Ag2InBS4 (I-4), (100) surface, 13.9 Å film / HSE06 / electron affinity 3.48 eV
PtPd2Te3Se3 (R3, rhombohedral), atomically thin sheet, thickness 1 layer / r2SCAN+rVV10 (remark: doubtful) / electron affinity 4.22 eV
PdCu (R-3m, rhombohedral) / PBEsol / formation energy -0.08 eV per atom; vs lab value: PdCu (Pm-3m): formation enthalpy = -25.3 kJ/mol, or -0.131 eV/atom
MgNi5, (010) film, about 11 Å thick / r2SCAN / magnetic moment 0.50 μB per atom